Within PBE+rVV10L, HfMoSe4 in P4/mmm is found to have a D(E) averaged from about 0.2 eV below to about 0.2 eV above EF of 0.482 states/eV per atom, a spin polarization around the Fermi energy of -24.98 % and a largest atomic spin magnetic moment of 1.726 μB.

cubic TiBaO3 was studied in DFT-HSE06, where its calculated band gap equals 3.1 eV. Experimentally, it has a band gap of 3.41 eV (thermal gap from high-temperature equilibrium conductivity (above 600 C), conductivity minimum vs PO2).

Na6Cl5I in Cmmm (ε_biax = +1.5% in the (001) plane) was studied in DFT-PBEsol (remark: doubtful), where its harmonic mean of the directional hole effective masses equals 1.287 m₀.

Mn3Na2AsO8 in R-3m was studied in PBE+U, where its largest atomic spin magnetic moment equals 3.920 μB.

Within optB88-vdW, In3Sc4N7 in C2/m ([010] axis strained uniaxially by +1%) is found to have a calculated direct gap Eg,dir of 1.702 eV.

Within DFT-PBE, pre-perovskite PbTiO3 in I4/m (-2.25% biaxial strain in the (110) plane) is found to have an E_strained − E_unstrained of 8.069 meV per atom and a mean in-plane stress (negative in compression) of -3.877 GPa.

Within optB88-vdW, Mo2W2SeTe7 in P3m1 (ε_biax = -3% in the (0001) plane) is found to have a harmonic mean of the directional hole effective masses of 0.742 m₀, an E_strained − E_unstrained of 24.14 meV per atom and a mean in-plane stress (negative in compression) of -5.101 GPa.

Within PBEsol+U, wolframite WNiO4 is found to have a magnetization M of 0.3 Bohr magnetons per atom.

Within GFN1-xTB (tight binding), V2Ti3ZrN6 in Pmm2 (ε_biax = +1.6% in the (001) plane) is found to have an E_strained − E_unstrained of 7.011 meV per atom and a mean in-plane stress (negative in compression) of 7.359 GPa.

TiHfO4 in Pmmm (applied [001]–[100] shear of +2.25%) was studied in PBE0, where its calculated direct gap Eg,dir equals 4.128 eV.

alpha-CsSO2F in Pnma (-3% biaxial strain in the (001) plane) was studied in WC, where its calculated band gap equals 4.6 eV.

Within PBE+D3(BJ), SnGePb4 in P3m1 (P = 0.5 GPa) is found to have a calculated band gap of 0.0 eV.

ScNbS4 in I-4 was studied in MACE-MPA-0 (machine-learned potential), where its E_f equals -1.1 eV atom⁻¹.

Within DFT-PBE, TaHfSi4 in F222 (applied [100]–[010] shear of +2.4%) is found to have a D(E) averaged from about 0.2 eV below to about 0.2 eV above EF of 0.230 states/eV per atom, an E_strained − E_unstrained of 3.018 meV per atom and a τ_shear of 2.614 GPa.

Within DFT-PBEsol, zinc-blende AlSb ([001] axis strained uniaxially by +1.5%) is found to have an average volume per atom of 29 A^3/atom. In the lab, unstrained AlSb (F-43m) shows a volume of 28.86 Å³/atom (diffraction).

AgGaNiPd in Cm was studied in DFT-PBE, where its E_f equals -0.1 eV atom⁻¹.

Within DFT-PBEsol, AlCuCo in P3m1 is found to have a free-carrier plasma energy in the ab plane of 4.634 eV, a Drude plasma frequency for light polarized along c of 5.255 eV, an orientation-averaged ρλ product of 9.340 10⁻¹⁶ Ω m², a resistivity–mean free path product in the basal plane of 8.618 10⁻¹⁶ Ω m², a ρ0λ along c of 11.22 10⁻¹⁶ Ω m² and a Poisson's ratio (Voigt–Reuss–Hill average) of 0.325.

Within DFT-PBE, Co7Ti4Ge6 in Im-3m is found to have a magnetization M of 0.0 Bohr magnetons per atom.

MgS in F-43m was studied in SevenNet-0+D3(BJ) (machine-learned potential) (remark: without LO-TO splitting), where its highest-frequency Γ mode without LO–TO splitting equals 310 cm⁻¹. In the lab, MgS (Fm-3m) shows a highest zone-centre phonon of 240 cm⁻¹ (infrared spectroscopy).

ZrHf3O8 in Amm2 ([100] axis strained uniaxially by -0.8%) was studied in HSE06@PBE, where its calculated direct gap Eg,dir equals 6.465 eV.

TiN in P63/mmc was studied in DFT-PBE, where its D(E) averaged from about 0.4 eV below to about 0.4 eV above EF equals 0.459 states/eV per atom.

Within DFT-PBEsol, SnGeSi in P3m1 is found to have a D(E) averaged from about 0.2 eV below to about 0.2 eV above EF of 0.045 states/eV per atom.

PdSeS in Pca21 (-0.75% biaxial strain in the (001) plane) was studied in rVV10, where its frequency of the lowest Γ-point optical mode (negative values denote imaginary frequencies) equals 28.79 cm⁻¹.

Ga3Al2NP4 in R3m was studied in DFT-r2SCAN (remark: doubtful: it includes the strain energy of another functional's geometry), where its E_f equals -0.5 eV atom⁻¹.